Relaxed structures from a DFT study of interstitial Cl in LaAlO3 (R-3c)

They can include metastable forms and reference structures, such as a clean host or a free molecule. Learned potentials proposed many of the starting structures, and made any amorphous part.

A periodic cell (Al40ClLa40O120, charge +1), relaxed in r2SCAN:
201
Lattice="-2.6844 -4.6495 13.1107 8.0532 7.7492 8.7405 -13.4219 1.5498 4.3702" pbc="T T T"
O -1.342 2.194 3.199
La -5.372 0.009 3.293
La 0.008 -0.005 3.288
O 1.345 2.401 3.337
O -2.828 -0.043 3.364
Al -2.702 1.543 4.374
Al -8.049 1.554 4.382
O -6.699 0.761 5.434
O -2.555 3.156 5.384
La -2.683 -1.544 5.48
O -1.353 0.737 5.451
La -0.073 2.982 5.467
La -5.36 3.107 5.464
O 2.876 3.098 5.496
O -9.382 0.924 5.586
O -4.028 0.917 5.566
O 1.335 0.891 5.585
Al -10.736 0.026 6.561
Al -5.372 0.019 6.555
Al -0.015 -0.027 6.58
Al 2.613 4.377 6.891
O -1.352 -0.953 7.543
O -6.723 -0.871 7.544
La -8.05 1.56 7.646
O -9.393 3.777 7.58
O -4.021 3.761 7.551
O -9.421 -0.719 7.695
O -4.037 -0.738 7.685
O -10.893 1.53 7.726
O -5.51 1.514 7.718
La -2.703 1.545 7.66
O 1.377 3.477 7.745
O -6.714 3.91 7.692
O -1.314 3.903 7.654
O -0.213 1.434 7.767
O 4.033 3.842 7.803
O 2.48 6.019 7.888
La 5.487 6.246 7.865
Al -8.047 -1.492 8.727
Al -5.355 3.099 8.738
Al -2.681 -1.551 8.751
Al -0.028 3.044 8.795
Al -10.734 3.115 8.778
O -2.521 0.062 9.747
O -1.331 -2.356 9.815
La -10.745 0.003 9.83
La -5.363 0 9.837
O -13.273 0.068 9.763
O -7.896 0.058 9.761
O -9.379 2.266 9.81
O -4.029 2.29 9.805
La -8.006 4.565 9.834
O -5.226 4.696 9.769
La -2.691 4.654 9.833
O 0.141 4.699 9.78
O -1.315 6.978 9.802
O 4.068 6.965 9.823
La -0.001 -0.022 9.857
O 1.282 2.213 9.918
O -6.699 2.453 9.935
O -1.376 2.484 9.943
La 2.667 4.617 9.932
O 6.734 7.097 9.947
O -4.006 -2.158 9.969
O 1.351 7.138 9.987
Al -8.043 1.527 10.931
Al -2.689 1.548 10.918
Al -5.367 6.211 10.914
Al -0.008 6.21 10.941
Al 5.37 6.205 10.98
O -9.399 0.629 11.929
O -4.029 0.622 11.905
O -6.749 5.335 11.893
O -1.394 5.329 11.875
O 3.998 5.317 11.926
La -13.42 -1.55 12.036
La -2.682 -1.551 12.026
La -8.048 -1.536 12.048
O 1.364 0.602 11.963
O -6.715 0.777 12.038
O -1.34 0.81 12.036
La -5.367 3.107 12.017
La -0.013 3.107 12.02
La -2.68 7.749 12.024
O -4.035 -3.859 12.067
O -10.866 -1.617 12.109
O -5.536 -1.634 12.107
O -0.146 -1.603 12.095
O -12.083 0.779 12.063
La -10.72 2.978 12.068
O -8.17 3.028 12.096
O -2.845 3.047 12.089
O 2.544 3.049 12.104
O -4.063 5.445 12.066
O 1.312 5.446 12.073
O -5.488 7.708 12.103
O -0.159 7.697 12.118
Al -10.734 -0.031 13.13
Al -5.37 -0.008 13.104
Al 0.003 -0.005 13.092
Al -8.04 4.631 13.139
Al -2.679 4.665 13.093
Al 2.688 4.659 13.131
O -7.895 -3.049 14.099
O -5.229 1.607 14.1
O 0.15 1.592 14.133
O -6.67 3.866 14.145
O -1.265 3.919 14.084
O 4.073 3.881 14.146
O -2.546 6.269 14.135
O 2.823 6.263 14.141
La -10.734 -3.102 14.222
La -5.371 -3.073 14.225
O -2.53 -3.043 14.155
O -9.38 -0.817 14.182
O -4.028 -0.818 14.165
La -8.048 1.54 14.214
O -10.584 1.567 14.156
La -2.698 1.567 14.156
La 2.69 1.555 14.153
O -7.88 6.242 14.188
La -5.335 6.193 14.22
La 0.001 6.209 14.2
O -4.004 8.514 14.179
O -12.065 -0.661 14.318
O -6.705 -0.642 14.308
O -1.341 -0.644 14.288
O -9.37 3.96 14.348
O -3.989 4.006 14.313
O 1.382 4.005 14.319
Al -8.052 -1.557 15.297
Al -13.415 -1.549 15.31
Al -2.695 -1.534 15.306
Al -10.742 3.071 15.324
Al -5.39 3.111 15.274
Al 0 3.128 15.265
O -1.482 2.355 16.116
La 0.014 -0.033 16.249
O -6.755 2.202 16.245
O -9.399 -2.465 16.285
O -14.766 -2.441 16.303
O -4.049 6.877 16.282
O -12.083 -2.294 16.435
O -6.718 -2.303 16.407
La -10.728 -0.01 16.401
La -5.386 0.009 16.389
O -2.869 -0.016 16.429
O -9.417 2.338 16.446
O -4.134 2.374 16.39
O 1.33 2.377 16.414
O -5.524 4.627 16.45
La -8.051 4.651 16.4
La -2.702 4.69 16.354
O -0.146 4.654 16.437
La 2.695 4.693 16.369
O -8.193 -0.06 16.467
O 5.212 4.595 16.477
O -6.729 7.028 16.46
Al 2.861 1.652 17.318
Al -2.811 1.651 17.352
Al -16.072 -3.078 17.501
Al -8.049 1.554 17.478
Al -5.373 6.22 17.494
O -1.197 1.167 18.014
O -2.618 3.226 18.448
O 2.922 3.202 18.408
O -10.581 -1.493 18.516
O -6.696 0.757 18.538
O -7.868 3.167 18.469
La -0.085 3.343 18.543
O 1.363 5.415 18.532
O -4.013 5.453 18.547
La -13.41 -1.557 18.581
O -12.078 0.728 18.557
O -4.033 0.958 18.637
La -5.368 3.12 18.572
O -9.37 0.907 18.683
O -6.678 5.568 18.701
O -1.317 5.565 18.683
Cl 1.325 0.939 18.763
O -1.525 0.315 19.12
Al -8.026 4.669 19.645
Al -10.716 0.013 19.673
Al -5.345 0.013 19.653
Al 2.699 4.636 19.655
Al -2.716 4.669 19.665
O -9.36 3.759 20.53
O 1.33 3.673 20.605
La -8.014 1.537 20.743
O -4.053 3.77 20.657
O -10.861 1.539 20.81
O -5.488 1.502 20.837
La -2.745 1.59 20.836
O -6.726 3.898 20.805
O -1.357 3.856 20.761
Al -5.372 3.113 21.863
Al 0 3.056 21.854
O -9.313 2.348 22.834
O -5.228 4.703 22.89
La -8.013 4.666 22.955
O -6.666 2.44 23.068

A periodic cell (Al40ClLa40O120, charge +3), relaxed in r2SCAN:
201
Lattice="-2.6844 -4.6495 13.1107 8.0532 7.7492 8.7405 -13.4219 1.5498 4.3702" pbc="T T T"
La -5.416 0.012 3.339
O -2.839 -0.013 3.29
La 0.031 0.014 3.291
O -1.258 2.179 3.271
O 1.432 2.425 3.261
Al -8.056 1.554 4.381
Al -2.694 1.554 4.363
O -2.559 3.122 5.421
La -2.685 -1.542 5.491
O -6.793 0.662 5.482
O -1.433 0.677 5.481
O -9.476 0.915 5.469
O -4.119 0.919 5.454
O 1.257 0.923 5.471
La -5.367 3.108 5.465
La -0.032 3.087 5.452
O 2.838 3.115 5.451
Al -0.011 -0.005 6.548
Al 2.638 4.612 6.476
Al -10.734 0.009 6.568
Al -5.376 0.005 6.561
O -6.637 -0.912 7.648
O -1.269 -0.922 7.633
O -9.321 -0.677 7.625
O -3.944 -0.666 7.611
La -8.055 1.544 7.649
La -2.703 1.544 7.638
O -3.946 3.737 7.643
O -6.63 3.99 7.63
O -1.269 3.953 7.596
O 4.12 3.976 7.605
O -10.864 1.53 7.691
O -5.502 1.536 7.67
O -0.133 1.507 7.679
O -9.304 3.733 7.659
O 1.421 3.726 7.674
O 2.617 6.128 7.746
Al -8.059 -1.541 8.745
Al -2.689 -1.529 8.738
Al -10.729 3.098 8.749
Al -5.366 3.099 8.732
Al -0.069 3.056 8.711
Cl 4.026 5.427 8.739
O -4.108 -2.147 9.83
O -13.31 0.03 9.779
La -10.735 -0.002 9.828
O -7.931 0.022 9.811
La -5.38 0.024 9.824
O -2.554 0.019 9.804
La -0.017 -0.023 9.839
O -1.453 2.44 9.82
O -6.798 2.467 9.828
La -8.006 4.64 9.772
La -2.681 4.639 9.832
O -5.239 4.656 9.801
O -0.027 4.663 9.82
O 1.256 7.094 9.839
O 6.632 7.125 9.808
O -1.411 -2.407 9.856
O -9.485 2.221 9.871
O -4.12 2.224 9.864
O 1.214 2.212 9.902
O -1.431 6.903 9.874
O 3.932 6.875 9.876
La 2.238 4.368 10.2
Al -5.369 -3.021 10.903
Al -2.7 1.537 10.915
Al -8.061 1.556 10.922
Al -5.302 6.159 10.896
Al -0.067 6.242 10.956
Al 5.414 6.239 11.006
O -3.899 -3.759 11.95
O -0.131 -1.567 12.05
La -13.389 -1.531 11.99
La -8.057 -1.518 12.006
La -2.668 -1.524 12.014
O -9.319 0.64 12.024
O -3.956 0.646 12.017
O 1.422 0.6 12.023
O -12.005 0.852 11.981
O -6.643 0.884 11.991
O -1.274 0.86 11.997
La -10.77 3.053 12.021
O -8.2 3.096 12.033
La -5.347 3.086 12.005
O -6.626 5.307 12.013
O 4.09 5.266 12.008
O -3.938 5.498 11.978
O -5.342 7.739 12.031
La -2.688 7.763 12.021
O -10.846 -1.588 12.06
O -5.492 -1.56 12.055
La -0.141 3.039 12.127
O 2.513 3.032 12.121
O -2.791 3.07 12.054
O -1.287 5.307 12.051
O 1.357 5.521 12.06
O -0.13 7.745 12.052
Al -10.734 -0.012 13.116
Al -5.374 0.015 13.108
Al 0.003 -0.018 13.115
Al -8.011 4.559 13.106
Al -2.698 4.655 13.12
Al 2.682 4.653 13.19
O -7.985 6.272 14.106
La -10.761 -3.083 14.217
O -7.908 -3.093 14.19
La -5.338 -3.051 14.201
O -2.553 -3.055 14.173
O -9.465 -0.882 14.232
O -4.102 -0.849 14.242
O -12.151 -0.644 14.206
O -6.789 -0.638 14.199
O -1.417 -0.625 14.22
La -8.05 1.521 14.217
La -2.718 1.535 14.233
La 2.68 1.535 14.201
O -10.615 1.562 14.168
O -5.261 1.591 14.162
O 0.125 1.573 14.17
O -1.434 3.77 14.243
O 3.946 3.776 14.239
O -9.495 4.025 14.213
O -4.119 4.019 14.198
O 1.251 4.03 14.244
La -5.299 6.211 14.192
O -2.599 6.226 14.184
La -0.028 6.202 14.226
O 2.819 6.224 14.186
O -6.803 3.826 14.259
O -4.1 8.449 14.257
Al -8.046 -1.553 15.302
Al -13.407 -1.534 15.309
Al -2.674 -1.543 15.305
Al -10.738 3.024 15.319
Al -5.373 3.106 15.299
Al -0.003 3.101 15.315
O -3.943 2.416 16.349
O -6.631 7.038 16.309
O -9.309 -2.465 16.396
O -14.654 -2.438 16.403
O -11.987 -2.222 16.359
O -6.622 -2.218 16.352
La -10.727 -0.022 16.4
O -8.177 -0.019 16.412
La -5.373 0.005 16.396
O -2.798 -0.027 16.444
La -0.001 -0.005 16.361
O -6.634 2.184 16.377
O -1.254 2.172 16.398
O -9.314 2.415 16.362
O 1.422 2.426 16.354
La -8.058 4.624 16.427
O -5.489 4.622 16.429
O -0.143 4.621 16.443
O 5.244 4.629 16.422
La -2.696 4.65 16.401
La 2.688 4.667 16.393
O -3.952 6.836 16.388
Al 2.686 1.55 17.403
Al -16.038 -3.053 17.512
Al -8.049 1.544 17.478
Al -2.684 1.555 17.489
Al -5.37 6.197 17.474
O -7.911 3.13 18.521
O -2.565 3.131 18.533
La 0.005 3.127 18.537
O 2.855 3.17 18.472
La -13.402 -1.542 18.585
O -10.604 -1.533 18.553
O -12.163 0.669 18.612
O -6.786 0.679 18.598
O -9.47 0.915 18.574
O -4.103 0.915 18.575
O 1.278 0.934 18.584
La -5.36 3.103 18.56
O -4.111 5.336 18.613
O 1.26 5.336 18.602
O -6.8 5.58 18.565
O -1.42 5.568 18.587
O -1.423 0.714 18.653
Al -8.052 4.65 19.648
Al -10.73 -0.003 19.662
Al -5.373 -0.006 19.655
Al -2.681 4.645 19.664
La 3.13 1.834 20.394
La -8.026 1.55 20.738
O -9.305 3.722 20.72
O -1.251 3.926 20.704
O -6.62 3.982 20.72
O -10.874 1.527 20.778
O -5.456 1.527 20.779
La -2.753 1.542 20.767
O -3.936 3.733 20.765
O 1.441 3.727 20.75
Al -5.356 3.097 21.844
Al -0.043 3.194 21.857
La -7.913 4.714 22.836
O -9.411 2.231 22.903
O -6.768 2.445 22.912
O -5.264 4.682 22.909

A periodic cell (Al40ClLa40O120, atomic moments summing to 0.9 μB), relaxed in r2SCAN:
201
Lattice="-2.6844 -4.6495 13.1107 8.0532 7.7492 8.7405 -13.4219 1.5498 4.3702" pbc="T T T"
O -1.33 2.181 3.191
La -5.362 -0.005 3.282
La 0.022 -0.018 3.29
O 1.36 2.339 3.287
O -2.819 -0.057 3.357
Al -8.039 1.542 4.37
Al -2.687 1.533 4.369
Al -13.384 1.557 4.38
O -1.357 0.706 5.447
O -12.049 0.778 5.443
O -6.686 0.761 5.427
O -2.555 3.138 5.378
La -0.042 3.001 5.465
La -5.344 3.092 5.452
O 2.816 3.099 5.461
O -9.37 0.911 5.578
O -4.02 0.906 5.558
O 1.339 0.864 5.568
Al -5.36 0.009 6.545
Al -10.728 0.01 6.552
Al -0.006 -0.038 6.569
Al 2.523 4.403 6.836
O -1.34 -0.966 7.54
O -6.711 -0.874 7.534
La -8.037 1.549 7.634
O -4.001 3.735 7.555
O -9.372 3.751 7.587
O -1.293 3.885 7.641
O -4.027 -0.756 7.67
O -9.411 -0.747 7.674
O -10.859 1.499 7.732
O -5.497 1.499 7.716
La -2.685 1.534 7.652
O 4.039 3.844 7.728
O -6.69 3.895 7.66
O -0.193 1.423 7.757
O 1.48 3.422 7.865
O 2.491 6.028 7.864
La 5.489 6.225 7.851
Al -2.674 -1.563 8.743
Al -8.037 -1.508 8.715
Al -5.349 3.09 8.73
Al -0.017 3.025 8.796
Al -10.735 3.088 8.771
O -7.903 0.06 9.734
O -2.521 0.055 9.732
O -5.232 4.698 9.745
O -1.324 -2.364 9.81
O -6.671 -2.31 9.802
O -13.264 0.044 9.758
La -10.735 -0.014 9.822
La -5.349 -0.011 9.826
O -9.378 2.28 9.825
O -4.041 2.28 9.816
La -8.017 4.563 9.832
La -2.682 4.646 9.811
O 0.144 4.683 9.778
O -1.308 6.99 9.795
O 4.073 6.952 9.817
La 0.008 -0.035 9.852
O -6.706 2.455 9.919
O -1.395 2.479 9.916
La 2.674 4.608 9.893
O 6.739 7.085 9.94
O -3.994 -2.168 9.965
O 1.237 2.161 9.967
O 1.359 7.132 9.981
Al -8.034 1.517 10.921
Al -2.683 1.539 10.907
Al -5.36 6.202 10.904
Al -0.003 6.201 10.923
Al 5.376 6.192 10.97
O -1.412 5.345 11.837
O -9.38 0.608 11.919
O -4.013 0.603 11.902
O -6.738 5.317 11.882
O 4.011 5.301 11.915
La -2.674 -1.561 12.018
La -8.036 -1.547 12.042
O 1.405 0.561 11.98
O -6.696 0.757 12.01
O -1.318 0.792 12.003
La -5.358 3.103 12.003
La -0.007 3.107 12.002
La -2.668 7.74 12.009
O -5.509 -1.65 12.12
O -10.862 -1.622 12.089
O -0.137 -1.622 12.087
O -12.071 0.767 12.05
La -10.698 2.971 12.057
O -8.151 3.013 12.095
O -2.825 3.033 12.087
O 2.558 3.035 12.092
O -4.065 5.418 12.051
O 1.318 5.436 12.056
O -5.475 7.686 12.109
O -0.143 7.689 12.108
Al -10.725 -0.042 13.118
Al -5.361 -0.017 13.101
Al 0.013 -0.017 13.088
Al -8.048 4.63 13.114
Al 2.7 4.648 13.111
Al -2.667 4.665 13.076
O -1.2 3.991 14.016
O -7.879 -3.058 14.096
O -2.547 -3.047 14.125
La -2.699 1.547 14.148
O -10.572 1.555 14.143
O -5.234 1.609 14.081
O 0.148 1.593 14.104
La 2.682 1.551 14.146
O 4.085 3.87 14.138
O -2.56 6.272 14.112
O 2.835 6.257 14.125
La -5.36 -3.087 14.222
O -9.371 -0.833 14.168
O -4.026 -0.807 14.187
La -8.033 1.529 14.209
O -6.678 3.858 14.155
O -7.886 6.233 14.166
La -5.327 6.177 14.213
La 0.013 6.203 14.185
La 5.381 6.19 14.21
O -12.058 -0.671 14.307
O -1.34 -0.66 14.264
O -6.703 -0.645 14.296
O -9.397 3.966 14.307
O -3.971 3.988 14.308
O 1.407 4.002 14.3
Al 0.014 3.135 15.231
Al -13.407 -1.563 15.299
Al -8.04 -1.566 15.29
Al -2.683 -1.551 15.296
Al -10.739 3.055 15.318
Al -5.37 3.091 15.278
O -1.579 2.497 15.945
O -6.73 2.174 16.249
O -14.76 -2.455 16.292
O -9.389 -2.478 16.274
La 0.025 -0.096 16.267
La -2.681 4.657 16.35
O -4.049 6.872 16.269
O -12.075 -2.31 16.422
O -6.706 -2.316 16.397
La -10.72 -0.025 16.395
La -5.355 0.005 16.397
O -2.81 -0.045 16.449
O -9.38 2.341 16.41
O -4.111 2.328 16.402
O 1.368 2.365 16.357
La -8.048 4.635 16.384
O -5.507 4.604 16.445
O -0.101 4.643 16.432
La 2.692 4.681 16.354
O -6.725 7.001 16.445
O -8.19 -0.071 16.455
O 5.223 4.581 16.471
Al 2.86 1.646 17.302
Al -2.739 1.588 17.412
Al -8.045 1.541 17.471
Al -5.36 6.202 17.482
O -0.97 1.377 17.698
O 2.913 3.205 18.389
O -10.578 -1.505 18.501
O -7.859 3.158 18.454
O -2.604 3.177 18.477
O -3.993 5.433 18.527
La -13.407 -1.573 18.569
O -12.08 0.706 18.558
O -6.728 0.726 18.555
O -4.105 0.948 18.6
La -5.355 3.098 18.553
La -0.054 3.323 18.564
O -9.389 0.909 18.654
O -1.307 5.55 18.672
O -6.668 5.555 18.689
Cl 1.354 0.913 18.756
O -1.695 0.282 19.184
Al -5.346 -0.008 19.649
Al -8.015 4.655 19.634
Al -10.708 -0.002 19.661
Al 2.713 4.631 19.651
Al -2.704 4.652 19.658
O -9.342 3.743 20.526
O 1.351 3.67 20.616
O -4.054 3.774 20.647
La -8.019 1.531 20.729
O -10.829 1.513 20.81
O -5.487 1.488 20.833
La -2.737 1.573 20.795
O -6.718 3.886 20.796
O -1.341 3.872 20.768
O 4.029 3.862 20.784
La -5.357 6.182 20.762
Al 0.006 3.049 21.853
Al -5.362 3.104 21.85
O -9.3 2.36 22.837
La -2.676 4.638 22.947
La -8.011 4.653 22.942
O -5.228 4.7 22.873
O -6.657 2.434 23.063

A periodic cell (Al40ClLa40O120, charge +2, atomic moments summing to 0.9 μB), relaxed in r2SCAN:
201
Lattice="-2.6844 -4.6495 13.1107 8.0532 7.7492 8.7405 -13.4219 1.5498 4.3702" pbc="T T T"
O -1.335 2.175 3.217
La -0.003 -0.029 3.291
O 1.347 2.395 3.332
O -2.842 -0.056 3.354
Al -13.403 1.549 4.392
Al -8.06 1.533 4.381
Al -2.712 1.523 4.374
O -6.731 0.711 5.44
O -2.562 3.125 5.398
O -1.377 0.7 5.456
O -4.055 0.899 5.548
La -0.087 2.956 5.468
La -5.369 3.083 5.466
O 2.861 3.074 5.507
O -9.412 0.904 5.565
O 1.311 0.873 5.57
Al -2.674 4.638 6.546
Al -10.747 0.005 6.566
Al -5.38 -0.001 6.557
Al -0.025 -0.049 6.58
Al 2.605 4.369 6.879
O -1.347 -0.974 7.562
O -6.714 -0.894 7.565
La -8.062 1.542 7.649
O -4.013 3.733 7.573
O -9.395 3.762 7.593
O -9.41 -0.72 7.684
O -4.031 -0.739 7.68
O -10.903 1.518 7.716
O -5.526 1.502 7.704
La -2.716 1.517 7.661
O 1.363 3.489 7.743
O -6.707 3.912 7.687
O -1.312 3.903 7.655
O -0.222 1.428 7.751
O 4.039 3.846 7.788
O 2.461 6.008 7.87
La 5.476 6.221 7.855
Al -8.059 -1.512 8.729
Al -5.366 3.076 8.737
Al -2.692 -1.573 8.751
Al -0.043 3.026 8.79
Al -10.746 3.092 8.779
O -1.359 -2.402 9.821
La -0.011 -0.053 9.846
O -13.281 0.037 9.779
La -10.755 -0.013 9.837
O -7.91 0.031 9.771
La -5.376 -0.02 9.836
O -2.524 0.029 9.763
O -9.406 2.233 9.816
O -4.055 2.245 9.812
La -8.011 4.549 9.837
La -2.709 4.619 9.834
O -5.23 4.666 9.781
O 0.132 4.665 9.804
O -1.372 6.894 9.848
O 4.028 6.915 9.834
O 1.265 2.183 9.903
O -6.727 2.436 9.917
O -1.399 2.463 9.931
La 2.671 4.604 9.933
O 6.701 7.086 9.929
O -4.035 -2.172 9.951
O 1.306 7.125 9.956
Al -8.054 1.508 10.93
Al -2.701 1.523 10.918
Al -5.377 6.191 10.915
Al -0.006 6.183 10.954
Al 5.362 6.185 10.978
O -9.396 0.608 11.944
O -4.023 0.592 11.926
O -6.73 5.301 11.92
La -8.062 -1.554 12.05
La -2.694 -1.582 12.02
O 1.362 0.588 11.963
O -6.709 0.773 12.029
O -1.336 0.812 12.037
La -5.388 3.076 12.011
La -0.005 3.056 12.006
O -1.346 5.259 11.96
O 4.02 5.282 11.951
O -4.034 5.452 12.043
La -2.698 7.735 12.029
La 2.673 7.736 12.031
O -4.026 -3.865 12.054
O -5.548 -1.652 12.103
O -10.882 -1.63 12.097
O -0.164 -1.615 12.079
O -12.078 0.779 12.057
La -10.726 2.96 12.062
O -8.185 3.014 12.088
O -2.868 3.03 12.084
O 2.526 3.035 12.091
O 1.342 5.461 12.056
O -5.501 7.69 12.099
O -0.178 7.681 12.108
Al -10.745 -0.05 13.129
Al -5.386 -0.034 13.103
Al -0.004 -0.028 13.087
Al -8.051 4.611 13.138
Al -2.718 4.64 13.101
Al 2.677 4.642 13.128
O -7.901 -3.079 14.111
La -2.733 1.506 14.139
O -5.24 1.578 14.109
O 0.159 1.565 14.139
O -1.326 3.845 14.129
La -5.382 -3.099 14.223
O -2.538 -3.072 14.165
O -9.409 -0.859 14.188
O -4.051 -0.85 14.176
O -10.589 1.543 14.161
La -8.058 1.518 14.216
La 2.698 1.529 14.152
O -6.705 3.822 14.162
O 4.02 3.827 14.167
O -7.888 6.217 14.194
La -5.355 6.182 14.229
O -2.552 6.233 14.154
La -0.003 6.219 14.211
O 2.82 6.234 14.155
La 5.356 6.186 14.22
O -4.038 8.47 14.195
O -12.093 -0.677 14.299
O -6.732 -0.66 14.291
O -1.36 -0.664 14.273
O -9.398 3.948 14.327
O -4.028 3.995 14.293
O 1.327 4.007 14.28
Al -13.424 -1.572 15.309
Al -8.063 -1.579 15.297
Al -2.704 -1.559 15.306
Al -10.746 3.051 15.315
Al -5.403 3.09 15.278
Al 0.031 3.108 15.268
O -1.484 2.362 16.093
La 0.019 -0.088 16.233
O -14.755 -2.472 16.325
O -9.392 -2.493 16.302
O -6.743 2.171 16.267
O -4.036 6.848 16.313
O -12.075 -2.292 16.43
O -6.71 -2.304 16.401
La -10.738 -0.034 16.397
La -5.404 -0.02 16.387
O -2.873 -0.016 16.414
O -9.409 2.337 16.435
O -4.123 2.38 16.38
O 1.346 2.379 16.398
La -8.059 4.629 16.402
O -5.537 4.614 16.444
O -0.153 4.639 16.429
La -2.722 4.687 16.378
La 2.689 4.683 16.375
O -6.713 7.03 16.443
O -8.207 -0.074 16.456
O 5.194 4.581 16.468
Al 2.855 1.629 17.32
Al -2.845 1.627 17.365
Al -8.057 1.531 17.477
Al -5.389 6.201 17.499
O -1.182 1.169 17.965
O 2.915 3.178 18.413
O -10.586 -1.526 18.531
O -12.098 0.684 18.548
O -6.724 0.713 18.549
O -7.877 3.14 18.478
O -2.624 3.188 18.459
O 1.334 5.384 18.547
La -13.423 -1.584 18.574
O -4.062 0.934 18.622
La -5.387 3.102 18.582
La -0.092 3.338 18.563
O -4.056 5.396 18.57
O -9.396 0.888 18.663
Cl 1.303 0.927 18.743
O -1.353 5.547 18.66
O -6.724 5.56 18.674
O -1.535 0.321 19.073
Al -8.039 4.649 19.646
Al -10.722 -0.011 19.669
Al -2.726 4.642 19.676
Al 2.691 4.616 19.657
O 1.34 3.643 20.622
O -9.337 3.721 20.56
La -8.021 1.511 20.747
O -4.026 3.724 20.703
O -1.339 3.861 20.747
O -10.875 1.526 20.792
O -5.503 1.486 20.831
La -2.754 1.555 20.849
O -6.7 3.907 20.786
La -5.381 6.176 20.776
Al -0.013 3.038 21.855
Al -5.385 3.086 21.87
O -9.353 2.297 22.852
O -5.227 4.666 22.907
O -6.71 2.434 23.041
La -8.025 4.642 22.955
La -2.691 4.634 22.963

A periodic cell (Al16ClLa16O48, charge -1), relaxed in r2SCAN with forces of up to 0.21 eV/Å left:
81
Lattice="-5.3688 3.0997 8.7405 -5.3688 -3.0997 -8.7405 0 -6.1993 8.7405" pbc="T T T"
La -5.423 -3.165 -5.44
Al -2.729 -1.581 -4.394
O -4.133 -2.416 -3.611
O -5.37 -4.651 -3.447
O -6.778 -2.274 -3.145
Al -5.213 -2.728 -2.18
O -4.585 -1.076 -1.736
O -3.899 -3.738 -1.263
Cl -6.604 -4.23 -1.19
La -5.295 -6.495 -1.134
La -8.187 -1.578 -1.085
La -2.559 -1.564 -1.056
O -6.067 -1.974 -0.496
Al -5.393 -0.196 -0.141
Al -2.756 -4.667 -0.023
Al -0.038 -0.06 0.039
O -4.259 -5.377 0.918
O -5.481 -7.749 1.008
O -8.207 -3.116 1.022
O -2.756 -3.127 1.077
O -1.474 -0.751 1.053
La -5.39 -3.181 1.226
O -9.552 -0.806 1.224
O -4.163 -0.842 1.154
O -6.891 -0.569 1.2
O -6.968 -5.463 1.312
Al -5.439 -6.248 2.14
Al -8.112 -1.59 2.179
Al -2.746 -1.592 2.168
O -3.944 -6.966 3.083
O -6.712 -2.412 3.177
O -1.348 -2.397 3.172
La -5.473 -0.036 3.202
O -6.645 -7.099 3.337
La -8.136 -4.68 3.315
O -5.337 -4.706 3.298
La -2.719 -4.695 3.29
O -9.371 -2.493 3.284
O -4.024 -2.404 3.32
O -8.033 -0.106 3.35
O -2.703 -0.089 3.343
Al -5.446 -3.113 4.38
Al -0.062 -3.133 4.378
Al -2.709 1.51 4.384
La -5.421 -6.14 5.318
O -8.161 -6.196 5.389
O -2.734 -6.143 5.361
O -6.825 -3.876 5.398
La -2.788 -1.615 5.36
La -8.173 -1.536 5.439
O -5.477 -1.538 5.376
O -4.131 0.784 5.429
O -9.508 -3.953 5.544
O -1.477 -3.801 5.458
O -4.143 -3.844 5.562
O -6.819 0.764 5.583
Al -8.058 -4.717 6.536
Al -2.74 -4.657 6.593
Al -5.411 -0.087 6.554
O -6.663 -5.511 7.518
O -1.259 -5.505 7.512
O -4.014 -0.894 7.534
O -9.34 -5.543 7.716
O -8.082 -3.174 7.667
La -5.419 -3.21 7.673
O -6.65 -0.899 7.736
O -5.365 1.447 7.732
O -2.72 -3.195 7.803
O -3.957 -5.253 7.875
Al -2.914 -1.674 8.874
La -2.786 -4.697 9.847
O -5.489 -4.631 9.817
O -4.288 -2.275 9.832
La -8.044 -4.715 9.852
La -5.457 -0.04 9.86
O -6.929 -2.38 9.977
Al -5.465 -3.156 10.947
O -3.997 -3.92 11.93
O -6.667 -4 12.1
O -5.442 -1.648 12.11
La -5.419 -3.191 14.163

A periodic cell (Al16ClLa16O48, charge -1), relaxed in r2SCAN with forces of up to 0.30 eV/Å left:
81
Lattice="-5.3688 3.0997 8.7405 -5.3688 -3.0997 -8.7405 0 -6.1993 8.7405" pbc="T T T"
La -5.27 -2.989 -5.474
O -6.636 -2.225 -3.336
O -5.05 -4.704 -3.167
O -3.949 -2.286 -3.228
Al -5.349 -3.138 -2.204
La -2.725 -1.365 -1.35
La -5.38 -6.215 -1.201
O -6.824 -3.865 -1.213
O -5.378 -1.624 -1.067
La -8.056 -1.546 -1.146
O -4.169 -4.052 -1.021
Al -0.032 -0.026 -0.015
Cl -2.832 -2.892 0.79
O -5.298 -7.723 0.985
O -6.62 -5.365 0.962
O -8.051 -3.092 1.005
La -5.527 -3.107 1.038
O -9.307 -0.743 0.959
O -4.004 -0.574 0.986
O -3.916 -5.492 1.14
O -6.667 -0.789 1.125
O -1.237 -0.687 1.322
Al -5.383 -6.202 2.099
Al -8.083 -1.557 2.139
Al -2.435 -1.485 2.544
O -1.36 -3.145 2.717
O -6.793 -6.979 3.116
O -9.506 -2.325 3.126
La -2.758 -4.772 3.245
O -5.401 -4.672 3.243
O -4.017 -2.329 3.179
La -5.348 -0.015 3.175
O -2.952 0.117 3.249
O -4.112 -7.006 3.31
La -8.138 -4.658 3.25
O -6.782 -2.392 3.25
O -8.107 -0.044 3.267
O -1.332 -1.426 3.996
Al -0.156 -2.986 4.238
Al -5.356 -3.093 4.305
O -8.005 -6.167 5.326
O -2.626 -6.142 5.342
O -5.336 -1.48 5.317
La -5.429 -6.187 5.38
O -9.31 -3.882 5.363
O -4.004 -3.827 5.383
La -8.082 -1.612 5.373
O -6.652 0.862 5.352
O -6.637 -3.866 5.504
O -1.312 -3.813 5.476
La -2.833 -1.501 5.575
O -3.988 0.86 5.607
Al -8.076 -4.701 6.479
Al -2.703 -4.601 6.479
Al -5.453 0.003 6.507
O -4.136 -5.442 7.429
O -6.837 -0.945 7.397
O -9.502 -5.54 7.461
O -6.801 -5.558 7.604
O -8.116 -3.284 7.646
La -5.392 -3.138 7.598
O -2.75 -3.131 7.636
O -1.446 -5.463 7.661
O -4.155 -0.856 7.663
O -5.555 1.456 7.729
Al -8.077 -1.767 8.57
Al -5.38 -6.209 8.677
Al -2.695 -1.592 8.709
O -5.404 -4.582 9.671
O -6.638 -2.277 9.679
La -5.282 -0.035 9.746
La -8.057 -4.705 9.765
La -2.726 -4.725 9.829
O -3.946 -2.348 9.873
Al -5.387 -3.108 10.866
O -6.822 -3.915 11.821
O -4.143 -3.953 12.014
O -5.249 -1.726 12.112
Al -8.033 -4.664 13.034
Al -2.711 -4.643 13.071
La -5.345 -3.056 14.096
